Simulation summary

[r2SCAN meta-GGA] ordered Ga1.5Al0.5O3 (R3) (remark: doubtful: it includes the strain energy of another functional's geometry): formation enthalpy = -2.4 eV per atom
[DFT (PBE)] LuGaO3 (P63/mmc): lattice constant a = 3.458 angstrom, cell length c = 11.72 angstrom, ρ_calc = 8.008 g/cm^3, mean nearest-neighbor separation = 2.005 angstrom [experiment: LuGaO3 (phase not stated): density 8.8 g/cm³]
[DFT (PBEsol)] CaMg2Cl6, 2D sheet: calculated minimum direct energy gap = 5.500 eV
[DFT (PBE)] rock-salt ZrC (Fm-3m): D(E) averaged from about 0.2 eV below to about 0.2 eV above EF = 0.154 states/eV per atom, mean Fermi velocity ⟨vF⟩ = 5.605 10⁵ m/s, arithmetic mean of the Voigt and Reuss shear moduli = 163.5 GPa, Hill-averaged Young's modulus = 394.1 GPa, elastic stiffness constant C11 = 462.3 GPa, elastic stiffness constant C12 = 103.3 GPa [experiment: shear modulus 172 GPa (single crystal, 298 K), Young's modulus 400 GPa (298 K), C11 472 GPa (rock salt, single crystal), C12 100 GPa (roughly, at room temperature, from phonon dispersion curves)]
[MACE-MPA-0 (machine-learned potential)] Ag2NiSn (F-43m): frequency of the lowest Γ-point optical mode (negative values denote imaginary frequencies) = 92.41 cm⁻¹
[HSE06@PBE] orthorhombic ZnGeN2 (Pna21): calculated bandgap = 3.0 eV [experiment: band gap 3.2 eV]
[r2SCAN meta-GGA] AgCu2Al (F-43m), at 6 GPa: lattice constant a = 5.942 angstrom, ρ_calc = 8.293 g/cm^3, mean nearest-neighbor separation = 2.573 angstrom, mean distance between the aluminum site and the 8 closest atoms = 2.573 angstrom
[DFT (PBE)] BeCdO2 (P3m1): average volume per atom = 11 Å³ per atom
[DFT (PBE)] Sr2NbTiO6 (I4/m): average volume per atom = 13 Å³ per atom
[r2SCAN meta-GGA] 2H-SiC (P63mc), -2% biaxial strain in the (0001) plane: strain energy = 17.99 meV atom⁻¹, mean biaxial stress (tension positive) = -13.67 GPa
[DFT (PBE)] PbHgZnTe3 (P3m1): me* = 0.18 m_e
[PET-OMAD-S (machine-learned potential)] TiSi3C4 (P3m1), -1.5% uniaxial strain along [11-20]: strain energy = 2.684 meV atom⁻¹, applied uniaxial stress (σ > 0 for tension) = -5.391 GPa
[PET-OMat-S (machine-learned potential)] NiCuAl2 (P4/mmm), +3% [001] uniaxial strain, lateral dimensions fixed (remark: without LO-TO splitting): highest-frequency Γ mode without LO–TO splitting = 319 cm⁻¹
[DFT (PBE)] Ta2NbMoC4 (Cm), (001) plane strained biaxially by +2.4%: lattice constant a = 10.65 angstrom, lattice parameter b = 3.218 angstrom, cell length c = 5.415 angstrom, ρ_calc = 10.88 g/cm^3, mean nearest-neighbor separation = 2.204 angstrom, minimum first-shell distance around C = 2.183 angstrom
[r2SCAN meta-GGA] Cu2CoSiS4 (I-42m): net spin moment = 0.0 μ_B/atom
[rev-vdW-DF2] SnPtSe4, 2D sheet, -1.2% in-plane biaxial strain: ionisation energy = 5.5 eV
[r2SCAN meta-GGA] Rb3TiF7 (P4/mbm), on the lattice of Cs3TiF7: calculated minimum direct energy gap = 3.804 eV
[DFT (PBE)] W2SSe3, sheet (remark: doubtful): ionisation energy = 5.0 eV
[DFT-LDA] CsCuSe2 (Cmcm) (remark: without LO-TO splitting): highest-frequency Γ mode without LO–TO splitting = 312 cm⁻¹
[HSE06 hybrid DFT] ScInO3 (R-3), -0.5% biaxial strain in the (0001) plane: calculated bandgap = 4.6 eV
[TPSS] beta-Sn, (001) plane strained biaxially by +3%: average volume per atom = 29 Å³ per atom [experiment: unstrained Sn (I41/amd): volume 27.05 Å³/atom (diffraction)]
[r2SCAN+rVV10] PbGe2SnTe5 (P3m1): average volume per atom = 30 Å³ per atom
[LDA+U] Fe2Se3O9 (P63/m), +3% uniaxial strain along [0001] (remark: not the ground state): net spin moment = 0.7 μ_B/atom
[rev-vdW-DF2] ordered W0.5Mo0.5Te2 (P-6m2), (0001) plane strained biaxially by +0.5%: frequency of the lowest Γ-point optical mode (negative values denote imaginary frequencies) = 23.66 cm⁻¹
[DFT (PBE)] Pr2Co2Al (C2/c): formation enthalpy = -0.2 eV per atom
[PET-OMat-S (machine-learned potential)] InGa2PAs2 (Imm2): formation enthalpy = -0.3 eV per atom
[GFN1-xTB (tight binding)] CoNi4Si10 (R-3m): frequency of the lowest Γ-point optical mode (negative values denote imaginary frequencies) = -29.32 cm⁻¹
[r2SCAN meta-GGA] Ba2SrSO6 (Fm-3m): calculated bandgap = 4.2 eV
[DFT (PBE)] SrPt2As2 (P4/nmm), +0.75% [100] uniaxial strain (remark: doubtful: the k-mesh, or the interpolation on it, may be too coarse): D(E) averaged from about 0.2 eV below to about 0.2 eV above EF = 0.621 states/eV per atom
[r2SCAN meta-GGA] CuSe (F-43m): elastic stiffness constant C44 = 18.29 GPa, Poisson's ratio (Voigt–Reuss–Hill average) = 0.429, polycrystalline P-wave velocity = 3.970 km/s, vt (polycrystal) = 1.402 km/s, Debye temperature ΘD from the average sound velocity = 174.1 K
[PET-OMAD-S (machine-learned potential)] SrTiO3 (P63/mmc), (0001) plane strained biaxially by +3.6%: average volume per atom = 13 Å³ per atom [experiment: unstrained SrTiO3 (Pm-3m): volume 11.91 Å³/atom (diffraction)]
[DFT (PBEsol)] TiGe2O6 (C2), +3% [001] uniaxial strain, lateral dimensions fixed: strain energy = 1.758 meV atom⁻¹, applied uniaxial stress (σ > 0 for tension) = 1.583 GPa